First-principles data

With LDA, we obtain for cubic intermetallic MgTiCuZn (space group F-43m) a volume of 14.4 Å³/atom. With GGA-PBEsol, we obtain for fluorite-type PtSn2 a formation energy of -0.49 eV/atom. Calculations on Y3ZnCd2In6 (space group C2/m) with MACE-MPA-0 (machine-learned potential) yield a volume of 24.2 Å³/atom. Calculations on B1 PbSe ((110) plane strained biaxially by -1.2%) with LDA yield a lowest optical phonon at the zone centre (negative if imaginary) of 54.23 cm⁻¹. With GGA-PBEsol, we obtain for rhombohedral Sn5S2Se2Te (space group R3m) a formation energy of -0.42 eV/atom. With MACE-MPA-0 (machine-learned potential), we obtain for CdAg2SnTe4 (space group I-42m) a shear modulus (Hill average) of 10.30 GPa, a Young's modulus (Hill average) of 28.02 GPa, an elastic constant C11 of 41.16 GPa, an elastic constant C12 of 30.34 GPa, an elastic constant C13 of 29.04 GPa and an elastic constant C33 of 40.85 GPa. With GGA-PBEsol, we obtain for monoclinic strontium calcium telluride SrCa5Te6 (space group C2/m) (remark: doubtful) a mean electron effective mass of 0.34 m_e. With rev-vdW-DF2, we obtain for tetragonal intermetallic Y3Au2Zn (space group P4/mmm) (remark: doubtful: it includes the strain energy of another functional's geometry) a formation energy of -0.75 eV/atom. With GGA-PBEsol, we obtain for orthorhombic Si4GeSn3 (space group Pmm2) ((010) plane strained biaxially by +1.6%) (remark: without LO-TO splitting) a highest zone-center phonon frequency of 419 cm-1. Calculations on rhombohedral copper lutetium sulfide CuLuS2 (space group R-3m) with CAM-B3LYP yield a calculated band gap of 5.14 eV. With r2SCAN+SOC, we obtain for Ga3PNSb (space group Cm) (remark: doubtful: it includes the strain energy of another functional's geometry) a formation energy of -0.09 eV/atom. Calculations on monoclinic Ag2CdSnSeS3 (space group Pm) with GGA-PBEsol yield a formation energy of -0.28 eV/atom. With PET-OMat-S (machine-learned potential), we obtain for monoclinic Cu2HgGeSTe2Se (space group Cm) a formation energy of -0.17 eV/atom. Calculations on orthorhombic intermetallic Ti3Ru4Cu (space group Pmmm) with MACE-MPA-0 (machine-learned potential) (remark: without LO-TO splitting) yield a highest zone-center phonon frequency of 278 cm-1. Calculations on cubic intermetallic Cu3Cd (space group Pm-3m) with MACE-MPA-0 (machine-learned potential) yield a volume of 14.1 Å³/atom. With optB86b-vdW, we obtain for trigonal Ta2W2S7Se (space group P3m1) (remark: doubtful: it includes the strain energy of another functional's geometry) a formation energy of -0.88 eV/atom. With GGA-PBEsol, we obtain for tetragonal intermetallic Sr2AgMg (space group P4/mmm) a volume of 31.6 Å³/atom. Calculations on monoclinic Mg4GeTe3S2 (space group Cm) (same cell size and shape as Mg4GeSe3S2) with HSE yield a calculated band gap of 0.75 eV. With MS2, we obtain for Mg4SbAs7 (space group P1) a calculated band gap of 1.21 eV. Calculations on rhombohedral Ba4N2HI (space group R-3m) with PBE0+SOC yield a calculated band gap of 2.70 eV. With GGA-PBEsol, we obtain for chalcopyrite AgTlSe2 a lowest optical phonon at the zone centre (negative if imaginary) of 26.97 cm⁻¹. Calculations on MgPtZn (space group Amm2) with GGA-PBEsol yield a bulk modulus of 128 GPa. With r²SCAN, we obtain for orthorhombic barium calcium indium nitride BaCaIn2N2 (space group Imma) (same cell size and shape as BaSrIn2N2) a lowest optical phonon at the zone centre (negative if imaginary) of -111.8 cm⁻¹. Calculations on Ga2Se2Te (space group I41md) with LDA yield a volume of 27.4 Å³/atom. Measurements on Ga2Se2Te (I41md) find a volume of 28.26 Å³/atom (diffraction).